Crystal & Symmetry & System & Theory & Remark & Result & measured \\
\hline
InGaScAlSe$_{6}$ & Cm, monoclinic & - & SevenNet-0 (machine-learned potential) & - & modulus of rigidity (Hill average) 11.44 GPa; Young's modulus (Voigt–Reuss–Hill average) 30.96 GPa; VRH Poisson's ratio 0.353; longitudinal sound velocity v$_{l}$ (polycrystalline) 3.160 km/s; transverse acoustic velocity v$_{T}$ in polycrystalline form 1.506 km/s; θ$_{D}$ from the mean sound velocity 174.7 K & - \\
SrPtAs & P6$_{3}$/mmc, hexagonal & - & PBE & - & lowest optical-branch frequency at the BZ center (negative for an imaginary mode) 48.29 1/cm & - \\
ScNbO4 & P-4m2 & - & revPBE & - & theoretical smallest valence-to-conduction band gap at the same k-point 2.239 eV & ScNbO4 (monoclinic wolframite-type, P2/c): band gap 4.8 eV (powder, UV-vis diffuse reflectance) \\
AuCuAl$_{2}$ & P$\bar{3}$m1, trigonal & - & PBE & - & volume 17.1 Å³/atom & - \\
Ni$_{3}$CuAl$_{4}$ & P4/mmm, tetragonal & -1.5% uniaxial strain along [001] & PBEsol & - & theoretical electronic band gap 0.00 eV & - \\
Ag$_{3}$Cl$_{2}$Br & Immm, orthorhombic & - & PET-OMat-S (machine-learned potential) & - & modulus of rigidity (Hill average) 7.94 GPa; Young's modulus (Voigt–Reuss–Hill average) 22.36 GPa; VRH Poisson's ratio 0.408; longitudinal sound velocity v$_{l}$ (polycrystalline) 2.985 km/s; transverse acoustic velocity v$_{T}$ in polycrystalline form 1.179 km/s; θ$_{D}$ from the mean sound velocity 139.9 K & - \\
BaAlBO$_{3}$F$_{2}$ & P$\bar{6}$2c, hexagonal & +1.5% uniaxial strain along [0001] & PBEsol & doubtful & reciprocal of the direction-averaged inverse hole effective mass 4.107 m0 & - \\
VTe$_{2}$ (vanadium ditelluride) & - & atomically thin sheet, +3% biaxial strain in its plane & HSE06 & doubtful: this k-mesh is coarse for a metal & WF 5.23 eV & - \\
Ga$_{2}$Al$_{3}$P$_{3}$As$_{2}$ & Cm, monoclinic & -4.5% biaxial strain in the (100) plane & PBE+D3 & doubtful & reciprocal of the direction-averaged inverse hole effective mass 0.251 m0 & - \\
In$_{4}$Se$_{3}$S & P3m1, trigonal & - & MACE-MPA-0+D3(BJ) (machine-learned potential) & - & elastic stiffness c44 10.24 GPa & - \\
Li$_{2}$TaPO$_{6}$ & R3, rhombohedral & - & MACE-MPA-0 (machine-learned potential) & - & volume 9.2 Å³/atom & - \\
SiSn & P6$_{3}$mc, hexagonal & - & B3LYP & - & theoretical electronic band gap 1.35 eV & - \\
Mn$_{3}$Ag$_{2}$Cu & P3m1, trigonal & - & PET-OMat-S (machine-learned potential) & - & incompressibility 84 GPa & - \\
FeNi$_{2}$O$_{4}$ & Fd$\bar{3}$m, cubic & -2.25% biaxial strain in the (001) plane & PBE & doubtful & theoretical electronic band gap 0.00 eV & - \\
GeSi9 & R3m & - & PBEsol & - & volume 20.3 Å³/atom & - \\
CsCl-type LiAu & Pm-3m & +2% biaxial strain in the (111) plane & r2SCAN & doubtful & a 3.110 angstrom; nearest-neighbor distance averaged over all atoms 2.640 angstrom; shortest Li–neighbor distance in the first coordination shell 2.640 angstrom; distance from Li to its farthest first-shell neighbor 2.711 angstrom & - \\